Benchmark for Pt5Ga3 (Cmmm)

### Volume
| source | value | notes |
|---|---|---|
| r²SCAN | 14.87 Å³/atom | calculated |
| MACE-MPA-0 (machine-learned potential) | 15.17 Å³/atom | calculated |
| GGA-PBE | 15.3 Å³/atom | calculated |
| PET-MAD-S 1.6 (machine-learned potential) | 14.91 Å³/atom | calculated |
| lab | 14.74 Å³/atom | diffraction |